Computed values

| Crystal | Space group | System | Method | Remark | Result | expt. |
|---|---|---|---|---|---|---|
| wurtzite zinc(II) selenide | - | pressurized to 1 GPa | PBE0 | - | theoretical E<sub>g</sub> 3.06 eV | ZnSe (wurtzite, P63mc) at ambient pressure: band gap = 2.8 eV |
| In2Al3P5 | I-4m2 | - | vdW-DF3-opt2 | - | lowest zone-centre optic mode frequency (negative when imaginary) 54.75 cm⁻¹ | - |
| HfPtS<sub>2</sub>Se<sub>2</sub> | C2/m, monoclinic | - | rVV10 | - | volume 23.3 Å³/atom | - |
| BaMgZn<sub>2</sub> | Amm2, orthorhombic | - | DFT (PBEsol) | - | volume 26.4 Å³/atom | - |
| Cd<sub>2</sub>SnSeS<sub>3</sub> | Cm, monoclinic | - | DFT (PBEsol) | - | theoretical E<sub>g</sub> 1.34 eV | - |
| Mg2Cd4S3Se3 | Cm | - | r2SCAN meta-GGA | - | enthalpy of formation -0.97 eV atom⁻¹ | - |
| rhombohedral RbIrS2 | R3m | on the lattice of CsIrS2 | r2SCAN meta-GGA | - | lowest zone-centre optic mode frequency (negative when imaginary) 64.30 cm⁻¹ | - |
| ordered Cs<sub>2</sub>Se<sub>0.5</sub>S<sub>2.5</sub> | Cm, monoclinic | - | DFT (PBEsol) | - | hole eff. mass (directional harmonic avg.) 2.628 m_e; Hill shear modulus 7.28 GPa; VRH-averaged elastic modulus E 18.49 GPa; Poisson's ratio ν<sub>H</sub> in the Hill approximation 0.270; longitudinal sound speed in the polycrystalline material 2.448 km/s | - |
| H4SnAs2F2 | C2/m | - | HSE06+D3(BJ) | - | theoretical E<sub>g</sub> 1.20 eV | - |
| Y<sub>2</sub>AuCuGe<sub>2</sub> | P3m1, trigonal | - | vdW-DF3-opt2 | - | enthalpy of formation -0.80 eV atom⁻¹ | - |
| lithium metagermanate (Li<sub>2</sub>GeO<sub>3</sub>) | Cc, monoclinic | - | PBE0 | - | theoretical E<sub>g</sub> 6.13 eV | Li2GeO3 (Cmc21): optical gap = 6.0 eV |
| Sr<sub>2</sub>Sn<sub>3</sub>O<sub>8</sub> | C2/m, monoclinic | - | rigid-ion Morse (force field) | - | volume 15.2 Å³/atom | - |
| CoPdAgIn | Pmmm, orthorhombic | [001]–[010] shear strain: +3% | vdW-DF-C09 | doubtful: it relaxed to a cell whose proportions differ from the given one's by over 8% | density of states within about 0.2 eV of the Fermi energy 0.943 states/eV per atom; mean Fermi speed 2.006 10⁵ m/s; spin polarisation in the vicinity of the Fermi level -71.76 %; maximum local spin moment 1.137 μ_B; strain-induced change in total energy 2.280 meV atom⁻¹; shear stress σ<sub>s</sub> 1.584 GPa | - |
| CdHg<sub>2</sub>S<sub>3</sub> | P3m1, trigonal | - | r2SCAN+D3(BJ) | doubtful: it includes the strain energy of another functional's geometry | enthalpy of formation -0.43 eV atom⁻¹ | - |
| Li4H2O2BrCl | Pm | - | vdW-DF-C09 | - | enthalpy of formation -1.76 eV atom⁻¹ | - |
| L12 Ni<sub>3</sub>Co | Pm-3m, cubic | biaxial ε<sub>∥</sub> = +2.4%, (001) plane | PET-OMat-S (machine-learned potential) | - | strain-induced change in total energy 8.342 meV atom⁻¹; avg. in-plane stress (+ = tension) 4.878 GPa | - |